First-principles data

With PET-MAD-S 1.6+D3(BJ) (machine-learned potential), we obtain for CuAu-ordered copper aluminium diselenide (uniaxial strain ∥ [110]: -1.6%) a volume of 21.1 Å³ per atom. When unstrained CuAlSe2 (I-42d) is measured, the volume is 21.54 Å³/atom (diffraction). Calculations on YNb2Ru3 (P4/mmm, tetragonal) with DFT-LDA (remark: doubtful: it includes the strain energy of another functional's geometry) yield an E_f of -0.27 eV atom⁻¹. With r2SCAN+rVV10, we obtain for graphite (carbon) (P63/mmc, hexagonal) (remark: without LO-TO splitting) an ω_max(Γ) of 1610 cm⁻¹. When it is measured, the highest zone-centre phonon is 1338 cm⁻¹ (polycrystal, UV Raman). Calculations on La2Sn2S3OCl2 (Pm, monoclinic) with r²SCAN (remark: without LO-TO splitting) yield an ω_max(Γ) of 430 cm⁻¹. Calculations on Sn2O3 (P21/c) (on the lattice of Pb2O3) with GGA-PBEsol (remark: without LO-TO splitting) yield an ω_max(Γ) of 553 cm⁻¹. With HSE, we obtain for ordered Mg0.5Zn0.5O (Pmn21, orthorhombic) (-0.8% (001) biaxial strain) a computed E_gap of 3.51 eV. When Mg0.5Zn0.5O (alloy) is measured, the band gap is 4.5 eV (film). Calculations on GeN3Cl (P21/m) (on the lattice of PbN3Cl) with HSE yield a computed E_gap of 2.75 eV. With PBEsol+U, we obtain for cubic zirconium dioxide (Fm-3m, cubic) a ⟨ε∞⟩ of 5.865, a static refractive index n(0) averaged over directions of 2.422 and an extraordinary minus ordinary refractive index of 0.000. When it is measured, the electronic permittivity is 4.8 (cubic) and the refractive index is 2.1107 (cubic, at 1529.58 nm, 298 K, yttria-stabilised cubic zirconia). When ZrO2 (baddeleyite, P21/c) is measured, the size of the birefringence is 0.07 (single crystal, at 589 nm). Calculations on Na2ZnSnS4 (I-42m, tetragonal) with r²SCAN yield a softest optical mode frequency at q = 0 (negative if unstable) of 78.01 cm⁻¹. Calculations on Sr2Sn (Fm-3m) with AK13 yield an electron effective mass of 0.97 m₀. With PET-MAD-S 1.6 (machine-learned potential), we obtain for Pt3Ag (Cmmm) a volume of 15.7 Å³ per atom. In the lab, Pt3Ag (Pm-3m) shows a volume of 14.83 Å³/atom (diffraction). Calculations on NaLiAg2HfS4 (P-42m) (+1% biaxial strain in the (001) plane) with GGA-PBEsol yield a volume of 24.3 Å³ per atom. With HSE, we obtain for Hf3PtCu2 (P4/mmm, tetragonal) a D(E) averaged from about 0.2 eV below to about 0.2 eV above EF of 0.730 states/eV per atom. With GAM, we obtain for calcium tungsten oxide (P2/c, monoclinic) a computed E_gap of 3.44 eV. With r²SCAN, we obtain for lanthanum fluoride sulfide (P-6m2, hexagonal) (constrained to the LaSeF lattice) a computed direct band gap of 2.087 eV. In the lab, unstrained LaSF (tetragonal, PbFCl type, P4/nmm) shows an optical gap of 3.0 eV (diffuse reflectance). With r²SCAN, we obtain for NiCu2In (P4/mmm, tetragonal) (constrained to the NiCu2Al lattice) a net spin moment of 0.00 Bohr magnetons per atom.